DFT results

Zn3Se2Te (space group P3m1)
functional: DFT (PBEsol)
remark: without LO-TO splitting
highest zone-center phonon: 227 cm⁻¹

tetragonal MoSrO4, +1.5% biaxial strain in the (001) plane
functional: DFT (r2SCAN)
remark: without LO-TO splitting
highest zone-center phonon: 897 cm⁻¹
experiment: unstrained MoSrO4 (I41/a): highest zone-centre phonon = 887 cm⁻¹ (powder, Raman)

NbPt2 (space group Immm)
functional: PET-OMAD-S (machine-learned potential)
remark: without LO-TO splitting
highest zone-center phonon: 198 cm⁻¹

ordered SnS0.75Se0.25Te (space group P3m1)
functional: rVV10
remark: without LO-TO splitting
highest zone-center phonon: 253 cm⁻¹

BF2 (space group P21/c)
functional: HSE06+D3
remark: without LO-TO splitting
highest zone-center phonon: 1421 cm⁻¹

ordered WS0.75Se1.25 (space group P3m1)
functional: PET-OMAD-S+D3(BJ) (machine-learned potential)
remark: without LO-TO splitting
highest zone-center phonon: 420 cm⁻¹

B4P2AsSb (space group P-4m2)
functional: optB86b-vdW
remark: without LO-TO splitting
highest zone-center phonon: 732 cm⁻¹

TiHfN2S (space group I4mm), +1% biaxial strain in the (001) plane
functional: DFT (PBEsol)
remark: without LO-TO splitting
highest zone-center phonon: 659 cm⁻¹

Al5PdY (space group P4/mmm)
functional: DFT (PBEsol)
remark: without LO-TO splitting
highest zone-center phonon: 330 cm⁻¹

VCo2Si3 (space group P-4m2)
functional: DFT (PBEsol)
remark: without LO-TO splitting
highest zone-center phonon: 400 cm⁻¹

NiTi2B2 (space group Cmmm)
functional: SevenNet-0 (machine-learned potential)
remark: without LO-TO splitting
highest zone-center phonon: 767 cm⁻¹

Al2B3N5 (space group I-4m2), at 2 GPa
functional: PET-OMat-S (machine-learned potential)
remark: without LO-TO splitting
highest zone-center phonon: 1103 cm⁻¹

L21 AlCo2Ta
functional: DFT (PBEsol)
remark: without LO-TO splitting
highest zone-center phonon: 322 cm⁻¹

Mg2LaHgP3 (space group P63/mmc)
functional: CHGNet 0.3.0 (machine-learned potential)
remark: without LO-TO splitting
highest zone-center phonon: 305 cm⁻¹

AlFeBiLaO6 (space group R3)
functional: MACE-MPA-0 (machine-learned potential)
remark: not the ground state; without LO-TO splitting
highest zone-center phonon: 589 cm⁻¹

BiLi2K (space group R-3m)
functional: DFT (PBEsol)
remark: without LO-TO splitting
highest zone-center phonon: 356 cm⁻¹

VTiCN (space group R3m)
functional: hybrid DFT (HSE06)
remark: without LO-TO splitting
highest zone-center phonon: 738 cm⁻¹

ordered Sc0.5In0.5N (space group P3m1)
functional: PET-OMat-S (machine-learned potential)
remark: without LO-TO splitting
highest zone-center phonon: 557 cm⁻¹

IrTa2 (space group I4/mmm), on the lattice of Zr2Ir
functional: PET-MAD-S 1.6 (machine-learned potential)
remark: without LO-TO splitting
highest zone-center phonon: 148 cm⁻¹

Co2Y2Te (space group P-6m2)
functional: HSEsol
remark: doubtful; without LO-TO splitting
highest zone-center phonon: 259 cm⁻¹

HgLiAgSiS4 (space group I-4)
functional: DFT (PBEsol)
remark: without LO-TO splitting
highest zone-center phonon: 513 cm⁻¹

Sn3Te2Se (space group P-3m1)
functional: DFT (r2SCAN)
remark: without LO-TO splitting
highest zone-center phonon: 141 cm⁻¹

Nb2WMoC4 (space group P3m1)
functional: DFT (PBEsol)
remark: without LO-TO splitting
highest zone-center phonon: 723 cm⁻¹

CdZn2STe2 (space group I-4m2), -1.5% uniaxial strain along [001]
functional: Stillinger-Weber (force field)
remark: without LO-TO splitting
highest zone-center phonon: 403 cm⁻¹